DFT results

## CuAu-ordered Ga2AsP
DFT (PBEsol) results
theoretical electronic band gap: 1.04 eV
lab value: Ga2AsP (alloy, F-43m): band gap = 2.0 eV (300 K)

## BiLi2K (Pmmn)
DD-RSH-CAM results
theoretical electronic band gap: 1.02 eV

## AuY2LiO2Te2 (P-4m2), uniaxial strain ∥ [100]: +2.4%, transverse dimensions constant
HSE06 hybrid DFT results
theoretical electronic band gap: 1.34 eV

## Ta2SrBa3O9 (P-3m1)
HSE12s results
theoretical electronic band gap: 5.20 eV